{"formula": "CsUF6", "sg": "R-3", "xc": "r²SCAN+U", "ΔEf [eV atom⁻¹]": -3.68, "experiment": "formation enthalpy -2739 kJ/mol, or -3.549 eV/atom (298.15 K, solution calorimetry)"}
{"formula": "RbLaZnTe₃ (rubidium lanthanum zinc telluride)", "sg": "Cmcm", "xc": "r²SCAN+rVV10", "⟨q_Bader⟩(Rb) [e]": 0.80, "⟨q_Bader⟩(La) [e]": 1.75, "⟨q_Bader⟩(Zn) [e]": 0.51, "⟨q_Bader⟩(Te) [e]": -1.02}